Simulation summary

We ran r2SCAN, Reuss's bound at 300 K on AuCu3-type ThSn3 (space group Pm-3m) and found that its bulk modulus (Reuss bound) at room temperature calculated with r²SCAN is 69.2 GPa.

We ran r2SCAN, Reuss's bound at 300 K on zinc-blende GeSi (space group F-43m) and found that its bulk modulus (Reuss bound) at room temperature calculated with r²SCAN is 82 GPa.

We ran r2SCAN, Reuss's bound at 300 K on AlTaO4 (space group C2/m) and found that its bulk modulus (Reuss bound) at room temperature calculated with r²SCAN is 196.3 GPa.

We ran r2SCAN, Reuss's bound at 300 K on rock-salt LaS and found that its bulk modulus (Reuss bound) at room temperature calculated with r²SCAN is 80.5 GPa. Experimentally, it has a bulk modulus of 89 GPa.

When gugiaite (Ca2BeSi2O7) is calculated with r2SCAN, Reuss's bound at 300 K, the bulk modulus (Reuss bound) at room temperature calculated with r²SCAN is 112.1 GPa.

We ran r2SCAN, Reuss's bound at 300 K on tetragonal LaC2 (space group I4/mmm) and found that its bulk modulus (Reuss bound) at room temperature calculated with r²SCAN is 89 GPa. In the lab, it shows a bulk modulus of 76.3 GPa (tetragonal CaC2-type, 300 K, synchrotron powder XRD in diamond anvil cell).

When ZnSe is calculated with r2SCAN, Reuss's bound at 300 K, the bulk modulus (Reuss bound) at room temperature calculated with r²SCAN is 63.3 GPa. Experiment gives ZnSe (F-43m) a bulk modulus of 59.5 GPa.

When PrNi2Pt3 (space group P6/mmm) is calculated with r2SCAN, Reuss's bound at 300 K, the bulk modulus (Reuss bound) at room temperature calculated with r²SCAN is 179.9 GPa.

When Li6Nd(BO3)3 (space group P21/c) is calculated with r2SCAN, Reuss's bound at 300 K, the bulk modulus (Reuss bound) at room temperature calculated with r²SCAN is 72.4 GPa.

When defect chalcopyrite CdAl2S4 (space group I-4) is calculated with r2SCAN, Reuss's bound at 300 K, the bulk modulus (Reuss bound) at room temperature calculated with r²SCAN is 43 GPa. In the lab, CdAl2S4 (I-4) shows a bulk modulus of 44.6 GPa (tetragonal).

We ran r2SCAN, Reuss's bound at 300 K on LaPd3S4 (space group Pm-3n) and found that its bulk modulus (Reuss bound) at room temperature calculated with r²SCAN is 103.6 GPa.

When half-Heusler HfIrSb (space group F-43m) is calculated with r2SCAN, Reuss's bound at 300 K, the bulk modulus (Reuss bound) at room temperature calculated with r²SCAN is 165 GPa.

We ran r2SCAN, Reuss's bound at 300 K on LBO (LiB3O5) and found that its bulk modulus (Reuss bound) at room temperature calculated with r²SCAN is 81.1 GPa.

We ran r2SCAN, Reuss's bound at 300 K on LiSn3 (space group F-43m) and found that its bulk modulus (Reuss bound) at room temperature calculated with r²SCAN is 35.2 GPa.

We ran r2SCAN, Reuss's bound at 300 K on Cs2NbSbO6 (space group P21/m) and found that its bulk modulus (Reuss bound) at room temperature calculated with r²SCAN is 30.2 GPa.

When FeCoGaSi (space group F-43m) is calculated with r2SCAN, Reuss's bound at 300 K, the bulk modulus (Reuss bound) at room temperature calculated with r²SCAN is 178.2 GPa.

We ran r2SCAN, Reuss's bound at 300 K on NdCo2B2 (space group P21/c) and found that its bulk modulus (Reuss bound) at room temperature calculated with r²SCAN is 169.4 GPa.

When KLaF4 (space group P4/mmm) is calculated with r2SCAN, Reuss's bound at 300 K, the bulk modulus (Reuss bound) at room temperature calculated with r²SCAN is 50.7 GPa.

We ran r2SCAN, Reuss's bound at 300 K on Mg2Co5SiB2 (space group P4/mbm) and found that its bulk modulus (Reuss bound) at room temperature calculated with r²SCAN is 198.7 GPa.

We ran r2SCAN, Reuss's bound at 300 K on TiW3 (space group Fm-3m) and found that its bulk modulus (Reuss bound) at room temperature calculated with r²SCAN is 256 GPa.

When NaInS2 (space group I-42d) is calculated with r2SCAN, Reuss's bound at 300 K, the bulk modulus (Reuss bound) at room temperature calculated with r²SCAN is 22 GPa.

We ran r2SCAN, Reuss's bound at 300 K on SrS3 (space group P-421m) and found that its bulk modulus (Reuss bound) at room temperature calculated with r²SCAN is 38 GPa.

We ran r2SCAN, Reuss's bound at 300 K on KLaO2 (space group R-3m) and found that its bulk modulus (Reuss bound) at room temperature calculated with r²SCAN is 63 GPa.

When BaBiO2I (space group Cmcm) is calculated with r2SCAN, Reuss's bound at 300 K, the bulk modulus (Reuss bound) at room temperature calculated with r²SCAN is 31 GPa.